Computed values

SnReSe4 (space group P-6m2), using the SnReS4 cell parameters / rev-vdW-DF2 / mean nearest-neighbor separation 2.612 Å / avg. NN distance at the Se site (3 neighbors) 2.612 Å
InAl2PAs2 (space group Imm2) / PBEsol+D3(BJ) / theoretical minimum vertical band gap 1.218 eV
GeTiO3 (space group Amm2) / PBE0 / theoretical band gap E_g 3.71 eV
In2GaN3 (space group P-3m1), (10-10)-plane biaxial strain: +2.25% / PET-OMAD-S (machine-learned potential) / volume 11.9 Å³/atom
YAlO3 (space group R-3c), applied [0001]–[1-100] shear of +1.12% / GGA-PBEsol / low-frequency dielectric constant 55.3 [experiment: unstrained YAlO3 (Pnma): static permittivity = 16 (298 K)]
Sc2Ni17C3 (space group R-3m) / GGA-PBE / net magnetic moment μ 0.00 μB/atom
wurtzite CuCl (space group P6_3mc), (0001)-plane biaxial strain: +0.5% / SevenNet-l3i5 (machine-learned potential) (remark: without LO-TO splitting) / highest-frequency Γ mode without LO–TO splitting 234 cm-1 [experiment: unstrained CuCl (F-43m): highest zone-centre phonon = 173 cm⁻¹ (single crystal, 80 K, Raman)]
CaSrSn2O6 (space group Pmm2) / GGA-PBE / θ_D^el 471.5 K
PtAl7 (space group Cmmm) / WC (remark: doubtful: the k-mesh, or the interpolation on it, may be too coarse) / near-Fermi-level density of states (DOS, window half-width ≈ 0.2 eV) 0.357 states/eV per atom
tetragonal BaTiO3, (110)-plane biaxial strain: +2.4% / rigid-ion Morse (force field) (remark: doubtful) / strain-induced change in total energy 15.21 meV/atom / mean in-plane normal stress in the tension-positive convention 7.618 GPa
LiHg (space group P-6m2) / GGA-PBEsol / near-Fermi-level density of states (DOS, window half-width ≈ 0.2 eV) 0.430 states/eV per atom / ⟨v_F⟩ 9.253 10⁵ m/s
NbWTe4 (space group P-6m2) / rev-vdW-DF2 / ΔH_f -0.24 eV per atom
Ta4Co7Ge6 (space group Im-3m) / r²SCAN / near-Fermi-level density of states (DOS, window half-width ≈ 0.4 eV) 0.447 states/eV per atom / spin polarisation near the Fermi level -15.58 % / maximum spin magnetic moment on a single atom 1.330 μ_B
TiYAl2O6 (space group P4/mmm) / MACE-MPA-0 (machine-learned potential) / G_H 105.8 GPa / VRH-averaged elastic modulus E 271.0 GPa / elastic constant C11 389.8 GPa / elastic constant C12 120.4 GPa / elastic constant C13 117.8 GPa / elastic constant C33 367.1 GPa
TiNbAlC (space group P-3m1), -4.5% uniaxial deformation along [0001] / PET-OMat-S (machine-learned potential) / volume 14.1 Å³/atom
rutile GeO2 (space group P4_2/mnm), under uniaxial strain of +1.5% in the [001] direction, other dimensions fixed / GGA-PBEsol / lowest q = 0 optical phonon frequency ν_opt (minus sign if imaginary) 158.6 cm-1
GaP / GGA-PBEsol / theoretical minimum vertical band gap 1.774 eV [experiment: smallest direct gap = 2.78 eV (zincblende, 300 K, at zone centre)]
TiRuBi (space group P-62m), at p = 2 GPa / LAK / near-Fermi-level density of states (DOS, window half-width ≈ 0.2 eV) 0.759 states/eV per atom
GeSSe (space group C2), C2 ordering / HSE / theoretical band gap E_g 2.69 eV
Ga7AlP3As5 (space group Pm), (001)-plane biaxial strain: +2% / GGA-PBEsol / volume 22.4 Å³/atom
Ge / PBE+D2 (remark: doubtful: the gap is so narrow that the bands may be crossed or inverted) / theoretical band gap E_g 0.13 eV
LaAg2 (space group Imma) / LDA (VWN) / near-Fermi-level density of states (DOS, window half-width ≈ 0.2 eV) 0.827 states/eV per atom
In3GaSb2Bi2 (space group Cm) / GGA-PBEsol / volume 34.6 Å³/atom
Fe2PtCo (space group I4/mmm) / SevenNet-0 (machine-learned potential) / lowest q = 0 optical phonon frequency ν_opt (minus sign if imaginary) 103.7 cm-1
CaI2 (space group Pnnm), +1.6% uniaxial deformation along [010] / r²SCAN / low-frequency dielectric constant 7.2
Bi2MnFeO6 (space group P4/mmm), at p = 16 GPa / GGA-PBE / volume 10.7 Å³/atom
CoAl (space group R-3m), ferromagnetic (0001) planes stacked antiferromagnetically / GGA-PBEsol / volume 11.9 Å³/atom
CuBiSe2 (space group Pmmn), (010)-plane biaxial strain: +2.4%, cell clamped out of plane / PBE+D3 / near-Fermi-level density of states (DOS, window half-width ≈ 0.2 eV) 0.275 states/eV per atom
Al3NAs2 (space group I-4m2) / GGA-PBE / lowest q = 0 optical phonon frequency ν_opt (minus sign if imaginary) 84.35 cm-1
CuAlO2 (space group P4mm), using the CuGaO2 cell parameters / PBE+D3(BJ) / mean nearest-neighbor separation 1.972 Å / avg. NN distance at the Al site (4 neighbors) 1.969 Å
Y4PSe3 (space group Pm-3m) / SevenNet-l3i5 (machine-learned potential) / volume 23.8 Å³/atom
CuPt-ordered InGaSb2 / LDA / lattice parameter along the a axis 4.426 Å / cell length c 21.75 Å / volumetric mass density 5.780 g cm⁻³ / mean nearest-neighbor separation 2.670 Å